{"compound": "Tl₂LiGaF₆", "space_group": "Fm3̄m, no. 225", "method": "DD-r2SCANH", "calculated band gap [eV]": 6.8}
{"compound": "Cs2Na2HfSe4", "space_group": "C222", "method": "HSE06+BSE", "binding energy of the lowest direct exciton [eV]": 1.266, "energy of the lowest bright exciton [eV]": 2.691}
{"compound": "Y₂RuPt₃Si₄", "space_group": "P4̄m2, no. 115", "method": "vdW-DF-C09", "remark": "doubtful: it includes the strain energy of another functional's geometry", "formation energy [eV per atom]": -1.1}
{"compound": "4Hb-TaS2", "space_group": "P63/mmc", "system": "+3% uniaxial strain along [1-100], other dimensions held", "method": "r2SCAN+D3(BJ)", "density of states within about 0.4 eV of the Fermi level [states/eV per atom]": 0.527, "energy relative to the unstrained cell [meV/atom]": 10.13, "uniaxial stress, positive in tension [GPa]": 5.493}
{"compound": "Sc₂PdSb₃", "space_group": "P4̄m2, no. 115", "system": "-0.75% biaxial strain in the (001) plane", "method": "DFT (PBEsol)", "density of states within about 0.2 eV of the Fermi level [states/eV per atom]": 0.623, "energy relative to the unstrained cell [meV/atom]": 1.069, "mean in-plane stress, positive in tension [GPa]": -1.111}
{"compound": "Zr2TiS2Se4", "space_group": "P3m1", "system": "+2% biaxial strain in the (0001) plane", "method": "HSEsol", "calculated band gap [eV]": 0.8}
{"compound": "CdZnGeSe4", "space_group": "I-4", "method": "PBEsol+D3", "calculated smallest direct gap [eV]": 0.884}
{"compound": "FeNi₇B₄", "space_group": "Cmm2, no. 35", "method": "AM05", "remark": "doubtful: it includes the strain energy of another functional's geometry", "formation energy [eV per atom]": -0.4}
{"compound": "ordered Hf₁.₅Ti₀.₅O", "space_group": "C2/m, no. 12", "method": "r2SCAN meta-GGA", "density [g/cm³]": 11.76, "mean distance to the nearest neighbour [Å]": 2.210, "lattice constant a [Å]": 9.998, "lattice constant b [Å]": 6.195, "lattice constant c [Å]": 7.497, "β of the conventional cell [°]": 131.5}
{"compound": "Rh6PdCu", "space_group": "C2/m", "system": "+1.5% biaxial strain in the (001) plane", "method": "HSE06 hybrid DFT", "density of states within about 0.4 eV of the Fermi level [states/eV per atom]": 0.893}
{"compound": "Sr2Sc2O5", "space_group": "P4/mmm", "system": "-2% uniaxial strain along [100]", "method": "r2SCAN meta-GGA", "remark": "doubtful", "hole mass (harmonic mean over directions) [m_e]": 1.178}
{"compound": "Sc3In", "space_group": "Pm-3m", "measured": "Sc3In (P63/mmc): volume 23.13 Å³/atom (diffraction)", "method": "vdW-DF2", "volume [Å³ per atom]": 24}